Computed values

At the HSE06 level, Ba2InGaO5 in Cm, no. 8 ((001)-plane biaxial strain: +1%) shows a calculated E_g of 3.40 eV.
At the r²SCAN+rVV10 level, PdPbBr6 in R-3m, no. 166 shows a volumetric mass density of 5.165 g cm⁻³, a mean nearest-neighbour (NN) spacing of 2.562 Å, a lattice constant a of 10.87 Å, a lattice constant c of 7.474 Å and an average distance from the Br site to the atoms in its nearest-neighbour shell of 2.489 Å.
At the PBEsol level, IrSn8 in P-62m, no. 189 shows a volume of 25.1 Å^3/atom.
According to rev-vdW-DF2, In2TeS in Ima2, no. 46 has a volume of 29.7 Å^3/atom.
According to HSE06, a sheet of GeSeTe (in-plane ε_xx = ε_yy = +0.5%) has a vacuum work function of 5.45 eV.
At the MACE-MPA-0 (machine-learned potential) level, TaNb11 in Immm, no. 71 ((010)-plane biaxial strain: +1%) shows a strain energy per atom of 1.743 meV/atom and a mean biaxial stress (tension positive) of 1.387 GPa.
According to MACE-MPA-0 (machine-learned potential), UCo2Ni2In in Imm2, no. 44 (remark: without LO-TO splitting) has a highest phonon wavenumber at q = 0 (without LO–TO splitting) of 277 1/cm.
According to PBEsol, ZrCo2Sb2 in P-3m1 has a formation energy per atom of -0.30 eV per atom.
According to DSH+SOC, gamma-TeO2 in P212121 has a calculated E_g of 5.07 eV. In experiments on TeO2 (P41212), the band gap is 3.58 eV (powder, 295 K, diffuse reflectance).
According to PBEsol+DMFT, MgPt4PdSb in P4/mmm (+1.5% biaxial strain in the (001) plane) has a largest long-lived d-shell local moment in the paramagnetic state of 0.020 Bohr magnetons, a maximum instantaneous local moment of a d shell of 0.664 Bohr magnetons and a quasiparticle mass enhancement factor m*/m_b of 1.005.
According to MACE-MPA-0 (machine-learned potential), In2GaP2As in I4mm, no. 107 has a formation energy per atom of 0.02 eV per atom.
At the r²SCAN+rVV10 level, V3S2Te4 in P3m1, no. 156 (alternating spin-up and spin-down (11-20) planes) shows a magnetic moment per atom of 0.00 μB/atom.
According to WC, chalcopyrite silver aluminum diselenide in I-42d, no. 122 (+1% uniaxial deformation along [001], cell otherwise fixed) has a calculated E_g of 1.01 eV. As measured, unstrained AgAlSe2 (chalcopyrite, I-42d) has a band gap of 2.55 eV.
At the PET-OMAD-S (machine-learned potential) level, Ir8Li3MgGe4 in I4/mmm, no. 139 shows an incompressibility of 184 GPa.
At the GW (G0W0 from r²SCAN) level, La2STeH2 in P-3m1, no. 164 (+1% strain applied along the [1-100] axis) shows a calculated E_g of 3.03 eV.
At the MACE-MPA-0 (machine-learned potential) level, TaNb3As4 in Cm shows a volume of 17.5 Å^3/atom.
At the HSE06 level, Fe2Mn3Pd4 in C2/m (remark: not the ground state) shows a calculated E_g of 0.00 eV.
At the r2SCAN level, BaHfSb2O8 in C2/m, no. 12 shows a volume of 17.0 Å^3/atom.
According to r²SCAN+D3(BJ), C6H8B2Te4 in P-1, no. 2 has an average electron effective mass of 1.70 m_0.
According to vdW-DF2, In5C3N in P6_3mc, no. 186 ((10-10)-plane biaxial strain: +1.5%) has a volume of 19.2 Å^3/atom.
At the rev-vdW-DF2 level, HfV2SSe5 in P3m1, no. 156 shows a DOS near E_F (about ±0.2 eV) of 0.522 states/eV per atom, a DOS spin polarization near E_F of 54.82 % and a max. atomic spin moment m_s of 1.171 Bohr magnetons.
At the HSE06 level, Zn2GaAl in C2/m (+1.2% biaxial strain in the (001) plane) shows a calculated E_g of 0.00 eV.
According to MACE-MPA-0 (machine-learned potential), CrCo5 in Amm2, no. 38 has a formation energy per atom of 0.05 eV per atom.
According to PBEsol, Sc4AgNi2Mg in R-3m has a lowest zone-center optical phonon frequency (negative if imaginary) of 38.85 1/cm.